Simulation summary

Experiment gives unstrained GaSrSiH (P3m1) a volume of 19.00 Å³/atom (diffraction). At the r2SCAN+D3(BJ) level, GaSrSiH (space group P3m1, No. 156) (under biaxial strain of -2% in the (0001) plane) shows an atomic volume of 18.0 Å3/atom.
At the PBEsol level, hexagonal NiSe (space group P63/mmc) shows a second-order elastic constant C<sub>13</sub> of 100.5 GPa, a second-order elastic constant C<sub>33</sub> of 202.0 GPa, a second-order elastic constant C<sub>44</sub> of 23.99 GPa, an isotropic Poisson ratio (VRH) of 0.396, a polycrystalline P-wave velocity of 4.809 km s⁻¹ and a transverse elastic wave velocity in the polycrystal of 1.998 km s⁻¹.
Experiment gives ZrB2 (P6/mmm) at ambient pressure a = 3.17, c = 3.532 Å (polycrystal, X-ray diffraction) and a density of 6.08 g/cm³. According to PBEsol, AlB2-type ZrB<sub>2</sub> (at p = 2.5 GPa) has a cell length a of 3.145 Å, a c-axis lattice parameter of 3.495 Å, a ρ<sub>calc</sub> of 6.260 g/cm3, a nearest-neighbor distance averaged over all atoms of 2.050 Å, a d<sub>min</sub>(B–first shell) of 1.816 Å and a maximum first-shell B–neighbour separation r<sub>max</sub> of 1.816 Å.
According to PBE, δ-TiH2 (space group Fm-3m) (+1% biaxial strain in the (001) plane) has a (ρλ)_ab of 12.36 10⁻¹⁶ Ω m², a ρ<sub>0λ</sub> along c of 13.33 10⁻¹⁶ Ω m², a strain energy of -0.742 meV per atom and a half-trace of the in-plane stress tensor (compression negative) of -0.951 GPa.
As measured, NiAl (Pm-3m) has a formation enthalpy of -120 kJ/mol (thermochemical measurement). According to PET-OMat-S (machine-learned potential), NiAl (space group P-3m1, No. 164) has an E<sub>form</sub> of -0.17 eV atom⁻¹.
According to PBEsol, PtRuTiSi<sub>2</sub> (space group I-4m2, No. 119) has a lowest optical-branch frequency at the BZ center (negative for an imaginary mode) of 85.46 cm^-1.
At the PBEsol level, rock-salt NaBr (space group Fm-3m) (-0.5% biaxial strain in the (110) plane) shows a CBM effective mass of 0.31 m₀.
At the GLLB-SC level, Cd<sub>2</sub>HgS<sub>3</sub> (space group P3m1, No. 156) shows a CBM effective mass of 0.11 m₀.
In experiments on LaH2 (Fm-3m) at ambient pressure, the volume is 15.09 Å³/atom (diffraction). According to PET-OMat-S (machine-learned potential), fluorite-type LaH2 (space group Fm-3m) (at 2.5 GPa) has an atomic volume of 14.5 Å3/atom.
As measured, AlAs (F-43m) at ambient pressure has a smallest direct gap of 3.02 eV (300 K). According to GW (G₀W₀@PBE), AlAs (at p = 8 GPa) has a calculated minimum direct band gap of 3.798 eV.
When unstrained Mg3Sb2 (P-3m1) is measured, the volume is 26.18 Å³/atom (diffraction). At the r²SCAN level, α-Mg<sub>3</sub>Sb<sub>2</sub> (under biaxial strain of -3% in the (0001) plane) shows an atomic volume of 25.0 Å3/atom.
At the r²SCAN level, antifluorite Li<sub>2</sub>Se shows a CBM effective mass of 0.37 m₀.